Simulation summary

MACE-MPA-0 (machine-learned potential) predicts that orthorhombic TiSi (titanium monosilicide) [No. 65] (-1% uniaxial strain along [010]) has a cell volume per atom of 14.4 Å³/atom.
PBE predicts that rhombohedral GeSi$_7$C$_8$ [No. 160] (+0.8% biaxial strain in the (0001) plane) has a cell volume per atom of 10.9 Å³/atom.
PBE gives cubic chromium gallium silicide (Cr$_4$Ga$_{13}$Si$_4$) [No. 216] a magnetic moment of 0.10 μB/atom.
SevenNet-0 (machine-learned potential) predicts that alpha-Ta2C [P-3m1] has a lowest q = 0 optical phonon frequency ν$_{opt}$ (minus sign if imaginary) of 118.3 cm-1.
HSE06@PBE gives HgPNI2 [Amm2] (at 4 GPa) a calculated VBM–CBM gap of 1.41 eV.
PBE predicts that monoclinic sodium platinum vanadium oxide (Na$_2$PtVO$_4$) [No. 12] (on the lattice of Na2NiVO4) has a spin polarization near the Fermi level of 42.66 % and a largest single-site spin moment (m$_{max}$) of 1.305 μB.
r2SCAN predicts that tetragonal yttrium indium fluoride (YInF$_6$) [No. 123] (+1.5% biaxial strain in the (110) plane) (remark: doubtful) has a hole conductivity effective mass (directional harmonic mean) of 3.497 m_0.
r2SCAN predicts that Ga2PAs [P3m1] (+4.5% biaxial strain in the (0001) plane, other dimensions held) has an effective mass of electrons of 0.06 m_0.
PBE gives V-phase Ti$_4$Ni$_4$Si$_7$ a cell volume per atom of 13.0 Å³/atom.
PBE predicts that orthorhombic Sn$_3$GeO$_8$ [No. 47] has a formation energy from the elements of -1.59 eV per atom.
Experiment gives unstrained NaOH (P21/m) a volume of 10.98 Å³/atom (diffraction). PBE gives orthorhombic sodium hydroxide (-1% uniaxial strain along [100]) a cell volume per atom of 11.3 Å³/atom.
r2SCAN0 predicts that ScAlB2N4 [Pm] (-3% uniaxial strain along [001], other dimensions held) has a calculated smallest valence-to-conduction band gap at the same k-point of 4.519 eV.
PET-OMat-S (machine-learned potential) predicts that orthorhombic intermetallic Fe$_3$Co$_5$ [No. 25] (+0.8% biaxial strain in the (010) plane) has a strain energy per atom of 2.071 meV per atom and an average in-plane normal stress (+ tensile, − compressive) of 3.275 GPa.
PBE gives monoclinic HfSi$_3$O$_8$ [No. 5] a cell volume per atom of 16.7 Å³/atom.
As measured, GaN (P63mc) has a band gap of 3.4 eV (bulk). GW (G0W0 from PBE) predicts that GaN [P63/mmc] has a calculated smallest valence-to-conduction band gap at the same k-point of 2.651 eV.
In the lab, unstrained In2O3 (Ia-3) shows an electron mass of 0.3 m_e (crystalline). PBE predicts that corundum-type indium oxide (+1% biaxial strain in the (10-10) plane) has an effective mass of electrons of 0.13 m_0.
PBEsol gives In2AlGaN4 [P3m1] (+1.6% uniaxial strain along [11-20], other dimensions held) an effective mass of electrons of 0.09 m_0.
PBEsol gives tetragonal HfTiO$_4$ (hafnium titanate) [No. 115] a cell volume per atom of 10.2 Å³/atom.
GW (G0W0 from PBE) predicts that GaAlN2 [P3m1] (+0.8% biaxial strain in the (0001) plane) has a calculated VBM–CBM gap of 4.11 eV.
r2SCAN predicts that monoclinic thallium copper oxide (Tl$_3$Cu$_5$O$_4$) [No. 5] (remark: doubtful) has a formation energy from the elements of -0.54 eV per atom.
r2SCAN gives tetragonal tin hafnium oxide (SnHfO$_4$) [No. 113] (+1.5% uniaxial strain along [110]) a hole conductivity effective mass (directional harmonic mean) of 1.719 m_0, a strain energy per atom of 3.036 meV per atom and a uniaxial normal stress (compression negative) of 5.548 GPa.
PBE predicts that monoclinic Ge$_6$SSe$_2$Te$_3$ [No. 5] (+1% biaxial strain in the (001) plane) has a calculated smallest valence-to-conduction band gap at the same k-point of 0.240 eV.
PET-OMat-S (machine-learned potential) predicts that half-Heusler ErNiSb [F-43m] (-2.25% biaxial strain in the (001) plane) has a strain energy per atom of 15.28 meV per atom and an average in-plane normal stress (+ tensile, − compressive) of -5.518 GPa.
PET-OMAD-S (machine-learned potential) predicts that trigonal intermetallic AuCuSn$_2$ [No. 164] (-1.5% uniaxial strain along [0001]) has a cell volume per atom of 20.2 Å³/atom.
PET-MAD-S 1.6 (machine-learned potential) predicts that a 2D form of Al$_2$TeSe has an average in-plane Young's modulus of the sheet of 63.06 N/m.
LDA gives hexagonal SbVSe$_4$ [No. 187] (spins ferromagnetic) a formation energy from the elements of -0.26 eV per atom.
GW (G0W0 from PBE) gives SiSn [F-43m] a calculated VBM–CBM gap of 0.93 eV.
rVV10 predicts that alpha-tin selenide (+3.6% shear strain between [001] and [100]) has a strain energy per atom of 1.359 meV per atom and a shear stress of 0.418 GPa.
PBEsol gives monoclinic TiSiO$_4$ (titanium orthosilicate) [No. 3] (-3% biaxial strain in the (100) plane) a strain energy per atom of 5.357 meV per atom and an average in-plane normal stress (+ tensile, − compressive) of -1.484 GPa.
PET-OMat-S (machine-learned potential) predicts that Ir1 Ni2 Pd1 Si4 [Pm] (remark: without LO-TO splitting) has a top zone-centre optical mode of 399 cm-1.
WC gives rhombohedral magnesium zinc selenide (MgZnSe$_2$) [No. 166] (+1% uniaxial strain along [0001]) (remark: doubtful: the gap is so narrow that the bands may be inverted) an effective mass of electrons of 0.21 m_0.
When Sb (R-3m) is measured, the highest zone-centre phonon is 150 cm⁻¹ (at room temperature, by Raman spectroscopy, on crystalline antimony of 99.999% purity). PBE gives gray antimony (Sb) (remark: without LO-TO splitting) a top zone-centre optical mode of 151 cm-1.